## In2AlP2Sb [P-3m1]
PBEsol+D3 results
remark: doubtful: it includes the strain energy of another functional's geometry
heat of formation: -0.1 eV/atom

## monoclinic CuCdAlTe3 [Cm, #8]
r²SCAN+D3(BJ)-ATM results
heat of formation: -0.4 eV/atom

## AlZrSiN [P63mc]
MS2 results
remark: doubtful: it includes the strain energy of another functional's geometry
heat of formation: -0.3 eV/atom

## tetragonal MgCdZn2S4 [P-42m, #111]
r²SCAN+D3(BJ) results
heat of formation: -1.1 eV/atom

## triclinic TaNbW8Mo2 [P-1, #2]
BEEF-vdW results
heat of formation: -0.1 eV/atom

## BaMgAsF [P4/nmm]
PET-MAD-S 1.6 (machine-learned potential) results
heat of formation: -2.3 eV/atom

## Pd6Cu2AuZn3 [Cmmm]
GGA-PBEsol results
heat of formation: -0.4 eV/atom

## tetragonal BaZn2GeGa [I4mm, #107]
HSE results
heat of formation: -0.4 eV/atom

## monoclinic K3Sc3TeSe5 [Cm, #8]
PET-OMat-S (machine-learned potential) results
heat of formation: -1.5 eV/atom

## tetragonal Zr2Ga [I4/mmm, #139]
PET-OMAD-S (machine-learned potential) results
heat of formation: -0.4 eV/atom
observed: Zr2Ga (I4/mcm): formation enthalpy = -160.2 kJ/mol (powder, high-temperature direct synthesis calorimetry)

## monoclinic Be2Ge2P3Sb [C2, #5]
PET-OMat-S (machine-learned potential) results
heat of formation: -0.2 eV/atom

## La2GeTiO6 [R-3]
r²SCAN results
heat of formation: -3.1 eV/atom

## tetragonal IrPt2Zn [P4/mmm, #123]
DFT-LDA results
heat of formation: -0.2 eV/atom

## rhombohedral CuAl2Ga3O8 [R3m, #160]
HSE results
heat of formation: -2.1 eV/atom

## tetragonal FeCo4Al3 [P4/mmm, #123]
MACE-MPA-0 (machine-learned potential) results
heat of formation: -0.5 eV/atom

## rhombohedral CdHg2Mn2O5 [R3m, #160]
DFT-LDA results
remark: doubtful: it includes the strain energy of another functional's geometry
heat of formation: -0.9 eV/atom